Li-Ag-Al compound Li2AgAl (space group F-43m); PET-MAD-S 1.6 (machine-learned potential); shear modulus (VRH average): 27.21 GPa; polycrystalline Young's modulus (Hill): 68.52 GPa; elastic constant C11: 62.89 GPa; elastic constant C12: 39.69 GPa; elastic constant C44: 47.57 GPa; isotropic Poisson ratio (VRH): 0.259
tin silicide (SnSi) (space group Pmma), Pmm2 ordering, 50% unlike pairs; DFT (PBE); volume per atom: 27.7 A^3/atom
Pt-Ag-Cu compound Pt2AgCu (space group Fm-3m); PET-OMat-S (machine-learned potential); lowest optical-branch frequency at the BZ center (negative for an imaginary mode): 96.40 cm⁻¹
cubic perovskite cesium cadmium fluoride, uniaxial strain ∥ [001]: +3.6%; PBE+D3 (remark: doubtful); m_h* (harmonic average over directions): 1.125 m0
ruthenium iron silicide (RuFeSi4) (space group R-3m); MACE-MPA-0 (machine-learned potential); lowest optical-branch frequency at the BZ center (negative for an imaginary mode): 99.12 cm⁻¹
barium silicide (BaSi6) (space group Cmcm); DFT-LDA; heat of formation: -0.16 eV/atom
PrMn2Fe2Sn2 (space group Pnnm); DFT (PBE); heat of formation: -0.04 eV/atom
Nb-V-W compound NbVW2 (space group Cm); DFT (PBE); bulk modulus: 237 GPa
Ir-Pt compound IrPt (space group R-3m), constrained to the IrCo lattice; DFT-LDA; near-Fermi-level density of states (DOS, window half-width ≈ 0.4 eV): 0.923 states/eV per atom
nickel platinum telluride (NiPtTe2) (space group P-3m1), constrained to the PdPtTe2 lattice; RPBE; near-Fermi-level density of states (DOS, window half-width ≈ 0.2 eV): 0.683 states/eV per atom; average v_F: 4.682 10⁵ m/s
Mn4Ni3Pd (space group Im-3m), at 12 GPa; r2SCAN meta-GGA; near-Fermi-level density of states (DOS, window half-width ≈ 0.4 eV): 0.542 states/eV per atom; near-E_F spin polarization: 1.45 %; maximum local spin moment: 3.653 μB
PbFCl-type lanthanum oxychloride, ε_biax = +1.5% in the (100) plane; PET-OMAD-S (machine-learned potential); energy difference ΔE with respect to the unstrained lattice: 3.660 meV atom⁻¹; ⟨σ_∥⟩ (tension positive): 1.818 GPa
vanadium tantalum niobium oxide (V2TaNbO8) (space group Immm); revPBE; magnetization M: 0.33 Bohr magnetons per atom
titanium dioxide (space group P4_2/nmc); WC; volume per atom: 9.7 A^3/atom [measured: TiO2 (P42/mnm): volume 10.39 Å³/atom (300 K, diffraction)]
LiSb2 (space group Cmcm); DFT (PBEsol); lattice constant a: 4.063 Å; b-axis lattice constant: 16.68 Å; unit-cell parameter c: 4.174 Å; ρ: 5.880 g cm⁻³; avg. NN distance r_NN: 2.973 Å; shortest bond length from Li to its first coordination sphere: 2.915 Å
Ti2CSn MAX phase, +1.6% biaxial strain parallel to (0001), zero out-of-plane strain; DFT (PBEsol); near-Fermi-level density of states (DOS, window half-width ≈ 0.2 eV): 0.467 states/eV per atom; energy difference ΔE with respect to the unstrained lattice: 8.411 meV atom⁻¹; ⟨σ_∥⟩ (tension positive): 5.522 GPa
V3GeS4O (space group P-6m2); PET-OMat-S (machine-learned potential); volume per atom: 18.9 A^3/atom
titanium nickel silicide (TiNiSi2) (space group P4/mmm), ε_biax = -1% in the (001) plane; DFT (PBEsol); near-Fermi-level density of states (DOS, window half-width ≈ 0.2 eV): 0.489 states/eV per atom; average v_F: 4.239 10⁵ m/s; energy difference ΔE with respect to the unstrained lattice: 2.795 meV atom⁻¹; ⟨σ_∥⟩ (tension positive): -3.021 GPa
GeSi6 (space group R3m); GFN1-xTB (tight binding); volume per atom: 22.3 A^3/atom
Ta2O5 (space group Pmmn), +2.25% biaxial strain in the (001) plane, other dimensions held; PET-OMat-S (machine-learned potential); energy difference ΔE with respect to the unstrained lattice: 23.12 meV atom⁻¹; ⟨σ_∥⟩ (tension positive): 11.03 GPa
zirconium magnesium aluminum carbide (Zr4MgAlC2) (space group P-6m2); DFT (PBEsol) (remark: doubtful: it includes the strain energy of another functional's geometry); heat of formation: -0.62 eV/atom
Ag4AuNiSn2 (space group P-4m2); PET-OMat-S (machine-learned potential); volume per atom: 18.4 A^3/atom
lanthanum yttrium scandium oxide (LaYSc2O6) (space group P-3m1), ε_biax = +3% in the (10-10) plane; DFT (PBE); m_h* (harmonic average over directions): 1.627 m0; energy difference ΔE with respect to the unstrained lattice: 15.69 meV atom⁻¹; ⟨σ_∥⟩ (tension positive): 5.793 GPa
Co2PAsSe6 (space group Cm); TPSS (remark: doubtful: it includes the strain energy of another functional's geometry); heat of formation: -0.20 eV/atom